Calculated properties

formula & symmetry & expt. & method & energy of formation [eV per atom] \\
\hline
SmZr$_{2}$N$_{3}$ & No. 164 & - & r2SCAN meta-GGA & -1.89 \\
BiAlB2O6 & C2/c & - & r2SCAN meta-GGA & -2.38 \\
V2O5 & Fdd2 & V2O5 (Pmmn): formation enthalpy = -1551 kJ/mol (powder, 298 K, standard enthalpy quoted from the CRC Handbook) & DFT (PBEsol) & -2.29 \\
CdTe & No. 136 & CdTe (zincblende, F-43m): formation enthalpy = -100 kJ/mol, or -0.518 eV/atom & r²SCAN+rVV10 & -0.46 \\
LaGdUO$_{6}$ & No. 11 & - & r2SCAN meta-GGA & -3.66 \\
Y$_{4}$Al$_{2}$C$_{5}$ & No. 10 & - & r2SCAN meta-GGA & -0.46 \\
Ba$_{3}$AuO$_{4}$ & No. 51 & - & r2SCAN meta-GGA & -2.25 \\
Ac$_{2}$MgSiN$_{4}$ & No. 11 & - & r²SCAN+rVV10 & -1.42 \\
BiCdO$_{2}$Br & No. 38 & - & r²SCAN+D4 & -1.29 \\
MgGa2Te4 & R-3m & - & HSE06+D3 & -0.54 \\
Sn$_{9}$Sb$_{6}$OSe$_{2}$ & No. 8 & - & r2SCAN meta-GGA & -0.16 \\
Ac4SbSi2O8Br & P21/m & - & r²SCAN+rVV10 & -3.27 \\
LiSr$_{2}$BiSe & No. 129 & - & r2SCAN meta-GGA & -1.51 \\
Y$_{5}$Th$_{2}$Sc$_{2}$ & No. 63 & - & r²SCAN+rVV10 & 0.08 \\
Ge$_{2}$TeSe & No. 160 & - & r2SCAN meta-GGA & -0.09 \\
CuGeSiO5 & Pnnm & - & r²SCAN+U+rVV10 & -1.94 \\
Ga$_{2}$Nb$_{5}$N$_{4}$ & No. 187 & - & r2SCAN meta-GGA & -1.00 \\
Ti33Ge2Si13 & I422 & - & r2SCAN meta-GGA & -0.63 \\
Mn11Si5 & Amm2 & - & r2SCAN meta-GGA & -0.28 \\
LaBO$_{3}$ & No. 11 & - & r2SCAN meta-GGA & -3.23 \\
NaCuSnTe$_{2}$ & No. 62 & - & r2SCAN meta-GGA & -0.44 \\
Mg$_{2}$PdO$_{4}$ & No. 74 & - & r2SCAN meta-GGA & -1.94 \\
BiAlO$_{3}$ & No. 148 & - & vdW-DF3-opt2 & -2.24 \\
Ag$_{3}$Cu$_{4}$O$_{8}$ & No. 2 & - & r2SCAN meta-GGA & -0.46 \\